DFT results

Q: What does EAM (force field) give for L12 Ni3Ti?
A: The average volume per atom is 12.2 Å^3/atom.
When Ni3Ti (P63/mmc) is measured, the volume is 11.67 Å³/atom (diffraction).

Task: estimate the MACE-MPA-0 (machine-learned potential) result for monoclinic Ge2Sb2Se2Te3 (Cm) ((001)-plane biaxial strain: +3%).
Answer: average volume per atom 32.4 Å^3/atom